antiperovskite potassium auride oxide / PBEsol+D3 / calculated band gap: 0.37 eV
Cd1 S3 Zn2 in P3m1 / DFT-PBEsol / calculated band gap: 1.41 eV
B3 aluminum phosphide, under biaxial strain of -4.5% in the (001) plane, other dimensions fixed / DFT-HSE06 / calculated band gap: 1.95 eV; vs measured: unstrained AlP (F-43m): band gap = 2.45 eV (300 K)
D022 niobium trialuminide, +2% [110] uniaxial strain, lateral dimensions fixed / WC / calculated band gap: 0.00 eV; vs measured: unstrained NbAl3 (tI8 (Al3Ti type), I4/mmm): band gap = 0 eV (a metal, no gap)
luzonite Al0.25Ga0.75As / DFT-PBE / calculated band gap: 0.52 eV; vs measured: Al0.25Ga0.75As (alloy, F-43m): band gap = 1.81 eV (film, 300 K, direct, reflectivity)
wurtzite CdSe in P63mc / HSE06@PBE / calculated band gap: 1.45 eV; vs measured: band gap = 1.7 eV (hexagonal)
MgZnTe2 in R3m / DFT-PBEsol / calculated band gap: 1.30 eV
ordered Mg0.5Zn0.5Se in P3m1 / HSE06@PBE / calculated band gap: 2.65 eV
zinc-blende ZnSe, (001) in-plane biaxial strain of +1% / TASK / calculated band gap: 2.85 eV; vs measured: unstrained ZnSe (F-43m): band gap = 2.7 eV (bulk)
YNiSb in F-43m, +1.5% uniaxial strain along [001] / WC / calculated band gap: 0.26 eV
Mg1 O3 Zn2 in P3m1, uniaxially strained by +1.5% along [0001] / PBE0 / calculated band gap: 3.65 eV; vs measured: Mg1 O3 Zn2 (alloy, P63mc): band gap = 3.99 eV (film, optical transmission)
ordered LiMg0.5Zn0.5As in P-4m2 / DFT (LDA) / calculated band gap: 1.08 eV